First-principles data

Task: estimate the PBE result for a Pb substitutional on Ag in alpha′-Ag$_{3}$In in Pm$\bar{3}$m (substituted fraction x = 1/24).
Answer: density of states within about 0.4 eV of the Fermi energy 0.306 states/eV per atom

Q: What does r2SCAN+rVV10 give for SnPbGe$_{2}$F$_{8}$ in P1 (remark: doubtful: the cell and its end members may not have kept one structure)?
A: The enthalpy of mixing ΔH$_{mix}$ from the P21 end members SnGeF$_{4}$ and PbGeF$_{4}$ is -0.210 meV atom⁻¹.

Task: estimate the PBEsol result for substitutional In in hexagonal close-packed Ti (substituted fraction x = 1/36).
Answer: substitutional energy -0.45 eV

Q: What does LDA give for a neutral interstitial Cu atom in In$_{2}$Ga$_{3}$AlAs$_{6}$ in P3m1 (36-atom supercell) (remark: doubtful)?
A: The total spin magnetic moment of the cell is 0.000 Bohr magnetons and the highest spin magnetic moment among all atomic sites is 0.000 Bohr magnetons.

Q: What does PBE give for a N substitutional on O (next to 1 Ta) in Ba$_{2}$FeTaO$_{6}$ in P4/mmm (dopant: N, 4.17%) (remark: doubtful: the average over energy may be far from the value at the Fermi level itself, and can even change the other way)?
A: The density of states within about 0.4 eV of the Fermi energy is 0.170 states/eV per atom and the spin polarisation of the electronic states near the Fermi level is -37.92 %.

In experiments on bulk Y2O3 (Ia-3), the band gap is 5.6 eV (approximate value).
Q: What does PBE give for the (0001) surface of Y2O3 in R-3c (12.7 Å film)?
A: The calculated E$_{g}$^dir is 2.297 eV.

Task: estimate the PBE result for a (001)-oriented ordered Mg$_{0.5}$Zn$_{0.5}$ surface in C2/m (film thickness 18.4 Å).
Answer: ⟨d$_{NN}$⟩ 2.782 Å, vertical distance between the film's topmost and bottommost nuclei 16.87 Å and shortest interatomic distance d$_{min}$ 2.673 Å

Q: What does PBE+D3(BJ) give for a 2D sheet of ordered Sn$_{0.5}$Ge$_{0.5}$Se$_{2}$ in P2/m (number of layers: 2) (remark: doubtful)?
A: The work function is 5.68 eV.

In experiments on NbSi2 (P6222), the volume is 14.60 Å³/atom (diffraction).
Q: What does PBE give for hexagonal NbSi$_{2}$?
A: The atomic volume is 14.7 Å3/atom.

Q: What does PBE give for a (110)-oriented Li$_{2}$IrGa surface in F$\bar{4}$3m (film thickness 10.5 Å)?
A: The work function is 3.81 eV.

Q: What does PBEsol give for the (100) surface of Ni2GeSi in P21 (9.3 Å film)?
A: The work function is 4.66 eV.

Q: What does LDA give for a (0001)-oriented CrSn$_{2}$ surface in P6$_{4}$22 (film thickness 9.9 Å) (remark: doubtful: it includes the strain energy of another functional's geometry)?
A: The E$_{surf}$ is 0.73 J/m^2.

Q: What does HSE06 give for a (100)-oriented YAgTe$_{2}$ surface in P$\bar{4}$2$_{1}$m (film thickness 17.3 Å)?
A: The calculated E$_{g}$^dir is 1.331 eV.

Task: estimate the HSE06 result for ordered Hf$_{0.75}$Ti$_{0.25}$S$_{2}$ in P2/m.
Answer: calculated width of the largest electronic gap close to E$_{F}$ 1.419 eV and calculated ε(lowest unoccupied) − ε(highest occupied) 1.419 eV

As measured, MgGeN2 (Pna21) has a band gap of 4.28 eV (film, optical transmittance).
Task: estimate the HSE06@PBE result for a (11$\bar{2}$0)-oriented MgGeN$_{2}$ surface in P3m1 (film thickness 6.4 Å).
Answer: calculated E$_{g}$^dir 2.335 eV

Q: What does PBE+D3(BJ) give for a 2D sheet of In$_{5}$GaSe$_{6}$ (remark: doubtful: it includes the strain energy of another functional's geometry)?
A: The enthalpy of mixing from the two-dimensional end members InSe and GaSe of the same structure type is 5.213 meV atom⁻¹.